Simulation summary

The (10-14) surface of AgV(SO4)2 (R-3) (ending in O over O and O, from the bulk band edges) was studied in HSE06, where its electron affinity (EA) equals 4.52 eV. Within HSE06, the (010) surface of orthorhombic LaYO3 (Pnma) (ending in half a plane of LaO over O, from the bulk band edges) is found to have an electron affinity (EA) of -1.78 eV. The (100) surface of BiSc3S6 (P21/m) (ending in S over Sc, S and S, from the bulk band edges) was studied in HSE06, where its electron affinity (EA) equals 3.48 eV. Within HSE06, the (110) facet of rocksalt SrSe (Fm-3m, No. 225) (outermost layer a half-occupied layer of SrSe, subsurface SrSe, from the bulk band edges) is found to have an electron affinity (EA) of 2.04 eV. In the lab, SrSe (Fm-3m) shows an electron affinity of 1.77 eV (temperature dependence of conductivity and thermionic emission). The (001) facet of BiMoO4F (C2/m, No. 12) (outermost layer Bi, subsurface O2F, from the bulk band edges) was studied in r2SCAN, where its electron affinity (EA) equals 3.22 eV. Within HSE06, the (010) surface of NaNd2OsO6 (P21/c) (ending in O over O and Nd, from the bulk band edges) (remark: 4f levels left out) is found to have an electron affinity (EA) of 3.15 eV. Within r2SCAN, the (10-2) surface of AgSnF5 (C2/c) (ending in F over AgSnF3, from the bulk band edges) is found to have an electron affinity (EA) of 4.88 eV. Within HSE06, the (001) facet of K2NiF4-type Ca2SiO4 (outermost layer O, subsurface Ca, from the bulk band edges) is found to have an electron affinity (EA) of -1.37 eV. The (101) facet of tetragonal CsAuI3 perovskite (outermost layer a half-occupied layer of Au, subsurface I, from the bulk band edges) was studied in HSE06, where its electron affinity (EA) equals 5.15 eV. Within HSE06, the (101) facet of YOF (Pnma, No. 62) (outermost layer Y, subsurface F, from the bulk band edges) is found to have an electron affinity (EA) of 0.08 eV. The (001) facet of ordered BaSe0.8S0.2 (Immm, No. 71) (outermost layer a half-occupied layer of BaSe, subsurface BaSe and BaS, from the bulk band edges) was studied in r2SCAN+rVV10, where its electron affinity (EA) equals 2.31 eV. Within r2SCAN, the (10-1) surface of CaMn2Bi2 (P21/m) (ending in Bi over Mn, from the bulk band edges) is found to have an electron affinity (EA) of 3.54 eV. The (010) facet of monoclinic LaPO4 (outermost layer O, subsurface O and LaPO, from the bulk band edges) was studied in r2SCAN, where its electron affinity (EA) equals 1.96 eV. The (010) surface of BaSi2O2N2 (Pbcn) (ending in N over Si, from the bulk band edges) was studied in r2SCAN, where its electron affinity (EA) equals 1.41 eV. Within r2SCAN+rVV10, the (210) facet of Sr2Ca2SbAsO (I4mm, No. 107) (outermost layer Sr2Ca2SbAsO, subsurface Sr2Ca2SbAsO, from the bulk band edges) is found to have an electron affinity (EA) of 2.21 eV. Within r2SCAN+rVV10, the (310) facet of MgCd2Se2S (Cmc2_1, No. 36) (outermost layer CdSe, subsurface MgCdSeS, from the bulk band edges) is found to have an electron affinity (EA) of 4.41 eV. The (101) facet of CuMg2AlSe4 (I-42m, No. 121) (outermost layer a half-occupied layer of Cu, subsurface Se, from the bulk band edges) was studied in r2SCAN, where its electron affinity (EA) equals 3.49 eV. Within HSE06, the (001) facet of MgAu2F8 (P2_1/c, No. 14) (outermost layer F, subsurface F and Au, from the bulk band edges) is found to have an electron affinity (EA) of 6.35 eV. The (10-12) facet of 6H-Ba3Cr2WO9 (P6_3/mmc, No. 194) (outermost layer Ba (out of BaO2), subsurface a half-occupied layer of Ba, 2 O (out of BaO2), Cr, 2 O, O, Ba, Cr2W2O8, Ba, O, 2 O, Cr and BaO2, from the bulk band edges) was studied in r2SCAN+U, where its electron affinity (EA) equals 1.24 eV. The (010) facet of Rb2SnAs2 (Ibam, No. 72) (outermost layer Rb, subsurface As, from the bulk band edges) was studied in HSE06, where its electron affinity (EA) equals 1.60 eV. The (100) facet of Sr6Y2Al4O15 (C2, No. 5) (outermost layer Sr, subsurface O, from the bulk band edges) was studied in HSE06, where its electron affinity (EA) equals -2.12 eV. Within r2SCAN, the (100) facet of B-Ta2O5 (outermost layer O, subsurface Ta, from the bulk band edges) is found to have an electron affinity (EA) of 4.44 eV. In the lab, Ta2O5 (phase not stated) shows an electron affinity of 3.3 eV. The (100) facet of cubic SrZrO3 (outermost layer SrO, subsurface ZrO2, from the bulk band edges) was studied in HSE06, where its electron affinity (EA) equals 0.58 eV. Within r2SCAN, the (011) surface of Ba3Si4P6 (P21/m) (ending in 2 Ba over Si, from the bulk band edges) is found to have an electron affinity (EA) of 2.86 eV. The (001) surface of RbNbO3 (P-1) (ending in half a plane of Rb over Rb and O, from the bulk band edges) was studied in HSE06, where its electron affinity (EA) equals 0.13 eV. Within r2SCAN, the (10-10) facet of CaMg5As4 (P-3m1, No. 164) (outermost layer a half-occupied layer of Mg2As2, subsurface a half-occupied layer of Mg2As2 and CaMg, from the bulk band edges) is found to have an electron affinity (EA) of 3.61 eV. The (102) surface of BaCuSeF (P4/nmm) (ending in CuF over Ba, from the bulk band edges) was studied in HSE06, where its electron affinity (EA) equals 1.42 eV. The (0001) facet of CaIr2P2 (P3_221, No. 154) (outermost layer a half-occupied layer of Ir, subsurface P, from the bulk band edges) was studied in HSE06, where its electron affinity (EA) equals 3.69 eV. Within HSE06, the (01-12) facet of huntite-type NdFe3(BO3)4 (outermost layer a half-occupied layer of O, subsurface FeB, a half-occupied layer of O and O, from the bulk band edges) (remark: 4f levels left out) is found to have an electron affinity (EA) of 3.74 eV. The (100) surface of CdZnO2 (Pna21) (ending in CdZnO over O, from the bulk band edges) was studied in HSE06, where its electron affinity (EA) equals 4.97 eV. The (10-10) facet of UOF4 (R3m, No. 160) (outermost layer a half-occupied layer of F, subsurface 2 O, from the bulk band edges) was studied in HSE06, where its electron affinity (EA) equals 6.78 eV. Within r2SCAN+rVV10, the (110) surface of MgZnSe2 (Pmn21) (ending in MgZnSe2 over MgZnSe2, from the bulk band edges) is found to have an electron affinity (EA) of 3.75 eV.